First-principles data

Q: What does r2SCAN give for hexagonal LaZnGe (P6/mmm)?
A: The volume is 23.3 Å³ per atom.

Task: estimate the r2SCAN result for tetragonal KBaSeI (P4/mmm).
Answer: volume 39.6 Å³ per atom

Task: estimate the PET-OMat-S (machine-learned potential) result for orthorhombic ZnTe (Pmmn).
Answer: volume 32.3 Å³ per atom
Experiment gives ZnTe (F-43m) a volume of 28.22 Å³/atom (diffraction).

Q: What does r2SCAN+SOC give for tetragonal Nb4Co3Ir (I4/mmm) (-4.5% [110] uniaxial strain)?
A: The volume is 14.4 Å³ per atom.

Q: What does GFN1-xTB (tight binding) give for tetragonal GaP (P4_2/mnm)?
A: The volume is 23.7 Å³ per atom.
In experiments on GaP (F-43m), the volume is 20.24 Å³/atom (diffraction).

Q: What does rev-vdW-DF2 give for monoclinic AlBN2 (Pm) (+1.5% (100) biaxial strain)?
A: The volume is 9.8 Å³ per atom.

Task: estimate the HSE06 result for CrB-type NbB (+3% (010) biaxial strain).
Answer: volume 11.8 Å³ per atom
Experimentally, unstrained NbB (Cmcm) has a volume of 11.39 Å³/atom (diffraction).

Task: estimate the optB86b-vdW+U result for rhombohedral ZnSb2Te (R3m).
Answer: volume 31.2 Å³ per atom